DFT results

According to HSE06, Ta₂Hf₂Mg₃N₈ [C2/m, No. 12] has a mean atomic volume of 11.6 Å^3/atom. At the r²SCAN+rVV10 level, Be₆KI₁₃ [R3̄, No. 148] shows a mean atomic volume of 32.5 Å^3/atom. At the r2SCAN level, Au₄K₃Te₄ [P6₃/mmc, No. 194] shows a mean atomic volume of 34.1 Å^3/atom. At the r²SCAN+U level, lithium manganese phosphate [I2₁2₁2₁, No. 24] shows a mean atomic volume of 11.4 Å^3/atom. As measured, LiMnPO4 (Pnma) has a volume of 10.81 Å³/atom (diffraction). According to r2SCAN, KBC₇ [P6/mmm, No. 191] has a mean atomic volume of 13.2 Å^3/atom. At the r2SCAN level, Ti₄Ge₂N₃ [R3̄m, No. 166] shows a mean atomic volume of 11.9 Å^3/atom. According to r2SCAN, KB₅C [P4mm, No. 99] has a mean atomic volume of 10.0 Å^3/atom. At the r2SCAN level, Ti3Ta18Nb3Hg5Cd [Cmm2] shows a mean atomic volume of 18.5 Å^3/atom.